DFT results

formula; symmetry; system; method; remark; atomic volume [Å^3/atom]; experiment
trigonal In6P3BiSb2; No. 156; -; DFT (PBEsol); -; 30.3; -
orthorhombic intermetallic Ta2RuCu; No. 65; -; DFT-LDA; -; 14.8; -
Zr2As; I4/mmm; at 4 GPa; HSE06 hybrid DFT; -; 18.9; -
rhombohedral cadmium zirconium nitride CdZr2N; No. 166; -; DFT-LDA; -; 16.7; -
rhombohedral AlGa2B2P5; No. 160; at a pressure of 1.5 GPa; PET-MAD-S 1.6 (machine-learned potential); -; 16.5; -
rocksalt GaN; -; -1% axial strain in the [001] direction; BEEF-vdW; -; 9.7; unstrained GaN (P63mc): volume = 11.52 Å³/atom (diffraction)
tetragonal ordered GaP0.8Sb0.2; No. 119; -; r2SCAN0; -; 21.5; -
monoclinic barium vanadium oxide BaV2O6; No. 12; -; AM05; doubtful: it relaxed to a cell whose proportions differ from the given one's by over 8%; 16.2; -
tetragonal intermetallic Pt2AgIn; No. 123; -; PET-OMat-S (machine-learned potential); -; 17.1; -
hexagonal intermetallic Ti3Ir2NiAl3; No. 189; +3% (0001) biaxial strain; DFT (PBEsol); -; 15.0; -
NaS; P-1; -; r2SCAN meta-GGA; -; 24.3; NaS (R-3m): volume = 26.23 Å³/atom (diffraction)
monoclinic zinc indium fluoride ZnInF5; No. 15; -; DFT (PBEsol); -; 13.6; -
BiInO3; Cm; -; r2SCAN-L; -; 16.3; BiInO3 (Pna21): volume = 13.99 Å³/atom (diffraction)
hexagonal yttrium platinum phosphide YPtP; No. 187; -; r2SCAN meta-GGA; -; 19.0; -
cubic ordered Mg0.75Hg0.25Te; No. 215; at a pressure of 2 GPa; HSE06 hybrid DFT; -; 32.5; -
hexagonal nickel vanadium phosphide NiVP2; No. 194; -; HISS; -; 12.3; -
ScAu4Sn; F-43m; -; r2SCAN meta-GGA; -; 19.9; -
Hf2ZrVN4; Pmmm; -; DFT (PBEsol); -; 10.9; -
orthorhombic intermetallic La4NiAl3; No. 25; -; r2SCAN+rVV10; -; 27.3; -
rhombohedral strontium titanium oxide SrTiO3; No. 161; -; MACE-MPA-0 (machine-learned potential); -; 12.4; SrTiO3 (Pm-3m): volume = 11.91 Å³/atom (diffraction)
orthorhombic In2SnTeO8; No. 65; at a pressure of 4 GPa; SCAN+rVV10; -; 12.1; -
Mg2Cu3Sb; R-3m; -; r2SCAN-L; -; 16.4; -
Ti2TaW3; P3m1; -; r2SCAN+D3(BJ)+SOC; -; 16.1; -
cubic barium yttrium oxide BaY2O4; No. 227; +2.25% (110) biaxial strain; PET-OMAD-S (machine-learned potential); -; 17.7; -
tetragonal ZnGa2SiAs4; No. 121; -; HISS; -; 21.9; -
tetragonal zirconium nickel arsenide ZrNi2As2; No. 139; -; HSE06 hybrid DFT; -; 14.7; -
rhombohedral lithium mercury nitride Li4HgN2; No. 166; -; vdW-DF2; -; 11.7; -
cubic intermetallic VNb; No. 227; -; AM05; -; 15.4; -
tetragonal intermetallic Al2PtPd; No. 123; -; MS1; -; 14.2; -
tetragonal intermetallic NiPtCu8; No. 83; +1.6% (001) biaxial strain; HSE06 hybrid DFT; -; 12.3; -
hexagonal intermetallic Ag3Al5; No. 187; -; EAM (force field); -; 16.9; -
CdRhPdZn; F-43m; -; optB88-vdW; -; 15.6; -